DFT results

According to vdW-DF-cx, wurtzite InP in P63mc has a volume of 26.2 Å³/atom. As measured, InP (F-43m) has a volume of 25.27 Å³/atom (diffraction). According to PET-OMAD-S (machine-learned potential), TaVO5 in Cm (+4.5% uniaxial strain along [100]) has a volume of 13.0 Å³/atom. As measured, unstrained TaVO5 (Pnma) has a volume of 16.19 Å³/atom (diffraction).